Simulation summary

DFT (LDA) run on Ga2AlSb3 (space group P3m1, trigonal) finished: K0 = 58 GPa
MACE-MPA-0 (machine-learned potential) run on FePtNi2 (space group P3m1, trigonal) finished: K0 = 195 GPa
PET-MAD-S 1.6 (machine-learned potential) run on Mo (space group Im-3m) finished: K0 = 174 GPa [experiment: bulk modulus = 261 GPa (bcc)]
PET-OMat-S (machine-learned potential) run on CsRbAu2 (space group P4/mmm, tetragonal) finished: K0 = 11 GPa
MACE-MPA-0 (machine-learned potential) run on La2RuAl8 (space group P4/mmm, tetragonal) finished: K0 = 80 GPa
SevenNet-0+D3(BJ) (machine-learned potential) run on HfZr3S8 (space group P-43m, cubic) finished: K0 = 125 GPa
PET-OMat-S (machine-learned potential) run on fcc nickel finished: K0 = 207 GPa [experiment: bulk modulus = 190.3 GPa (mean of published measurements)]
rVV10 run on PbGeSe3 (space group P3m1) finished: K0 = 45 GPa
optB88-vdW run on osmium(VI) oxide (space group Pm-3m, cubic) finished: K0 = 235 GPa
PET-OMat-S (machine-learned potential) run on α-trimagnesium diantimonide finished: K0 = 42 GPa [experiment: bulk modulus = 38 GPa (trigonal CaAl2Si2-type, 300 K, equation of state fit to powder XRD)]
MACE-MPA-0 (machine-learned potential) run on FeCo2Sn3 (space group Cmmm, orthorhombic) finished: K0 = 118 GPa
PET-OMat-S (machine-learned potential) run on Ca3TaO4 (space group Pm-3m) finished: K0 = 121 GPa